DFT results

Within r2SCAN+D4, In$_{4}$As$_{2}$PSb (I$\bar{4}$) (+2% (001) biaxial strain) (remark: doubtful: the gap is so narrow that the bands may be crossed or inverted) is found to have a calculated smallest direct gap of 0.030 eV.
Within HSE06@PBE, MgGeN$_{2}$ (R$\bar{3}$m) (-0.5% [11$\bar{2}$0] uniaxial strain) is found to have a calculated smallest direct gap of 4.134 eV. In experiments on MgGeN2 (Pna21), the band gap is 4.28 eV (film, optical transmittance).
Within HSE, RbCdIrH$_{6}$ (F$\bar{4}$3m) is found to have a calculated smallest direct gap of 3.984 eV.
hexagonal CdSe ([1$\bar{1}$00]–[0001] shear strain: +3.38%) was studied in GGA-PBEsol, where its calculated smallest direct gap equals 0.500 eV. As measured, unstrained CdSe (hexagonal, P63mc) has a band gap of 1.8 eV.
ScGaAu$_{2}$O$_{6}$ (P2/m) was studied in GW (G₀W₀@HSE06), where its calculated smallest direct gap equals 3.424 eV.
GeSi7 (R3) (on the lattice of SnSi7) was studied in HSE (remark: doubtful), where its calculated smallest direct gap equals 0.319 eV.
Within HISS+SOC, Ga$_{5}$Al$_{3}$TeSe$_{7}$ (P3m1) is found to have a calculated smallest direct gap of 1.335 eV.
Within B1WC, Rb$_{3}$NbSeTe$_{3}$ (R3m) (+2.4% (0001) biaxial strain) is found to have a calculated smallest direct gap of 2.127 eV.